compound; symmetry; system; theory; remark; result; lab value
trigonal SnHgSe; P3m1, trigonal; -; PBEsol; doubtful: the gap is so narrow that the bands may be crossed or inverted; calculated minimum direct energy gap 0.730 eV; -
rhombohedral manganese(II) metasilicate; R-3, rhombohedral; at the lattice parameters of MnGeO3; DD-RSH-CAM; -; calculated VBM–CBM gap 6.18 eV; -
monoclinic aluminum orthoniobate; P2/c, monoclinic; +2% biaxial strain parallel to (100); GW (G0W0@PBEsol); -; calculated VBM–CBM gap 4.73 eV; -
tetragonal InRhIrTi; I-4m2, tetragonal; +1% biaxial strain parallel to (001); SCAN+rVV10; -; "D(E) averaged from about 0.2 eV below to about 0.2 eV above E_F 0.272 states/eV per atom; ⟨v_F⟩ 6.602 10⁵ m/s; strain-induced change in total energy 2.411 meV/atom; avg. in-plane stress (+ = tension) 3.026 GPa"; -
cubic zinc monoxide; F-43m, cubic; -; PET-OMAD-S (machine-learned potential); -; "κ_l,avg (300 K) 50.23 W m⁻¹ K⁻¹; isotopically pure lattice thermal conductivity κ_pure at 300 K, averaged over x, y and z 55.60 W m⁻¹ K⁻¹"; ZnO (P63mc): thermal conductivity = 60 W/(m K) (300 K)
tetragonal CdCuAgGeS4; I-4, tetragonal; -; HISS+SOC; -; calculated VBM–CBM gap 2.00 eV; -
MgRuAs; P-62m; -; PBEsol; -; compression modulus 145 GPa; -
trigonal W2Ta2S7Se; P3m1, trigonal; -; HSE06+D3(BJ); -; D(E) averaged from about 0.4 eV below to about 0.4 eV above E_F 0.276 states/eV per atom; -